{"formula": "Ag2ZnO4", "sg": "I41/a", "case": "on the lattice of Ag2CdO4", "xc": "GW (G0W0@r2SCAN)", "computed band-gap energy [eV]": 1.84}
{"formula": "POFCl2", "sg": "P21/c", "case": "at 6 GPa", "xc": "evGW0@PBEsol", "computed band-gap energy [eV]": 8.94}
{"formula": "Hf2Ti2O", "sg": "P-3m1", "case": "same cell size and shape as Hf2Zr2O", "xc": "PBEsol+DMFT", "computed band-gap energy [eV]": 0.00}
{"formula": "HgMoO4", "sg": "C2/c", "xc": "WC", "computed band-gap energy [eV]": 1.80}
{"formula": "Sc2GeO5", "sg": "Cmc21", "case": "on the lattice of Sc2SiO5", "xc": "hybrid DFT (HSE06)", "computed band-gap energy [eV]": 5.40}
{"formula": "CaCsSCl", "sg": "R3m", "xc": "r2SCAN+rVV10", "computed band-gap energy [eV]": 3.56}
{"formula": "GaB3Sb2As2", "sg": "Cm", "xc": "hybrid DFT (HSE06)", "computed band-gap energy [eV]": 0.42}
{"formula": "Ag2CdSiS4", "sg": "Pmn21", "case": "+2.4% biaxial strain in the (010) plane, other dimensions held", "xc": "r2SCAN+D3(BJ)+SOC", "computed band-gap energy [eV]": 1.43, "observed": "unstrained Ag2CdSiS4 (Pmn21): band gap 2.56 eV (powder, diffuse reflectance)"}
{"formula": "RhAsSe", "sg": "P213", "case": "at 20 GPa", "xc": "PBEsol+DMFT", "computed band-gap energy [eV]": 1.34}
{"formula": "ScGaAl2N4", "sg": "Cmmm", "case": "-1% biaxial strain in the (100) plane", "xc": "B3PW91", "computed band-gap energy [eV]": 3.74}
{"formula": "LaNbSe4", "sg": "C2/c", "xc": "AM05", "computed band-gap energy [eV]": 0.00}
{"formula": "scheelite LuNbO4", "sg": "I41/a", "case": "-0.5% biaxial strain in the (001) plane", "xc": "HSE12s", "computed band-gap energy [eV]": 5.66}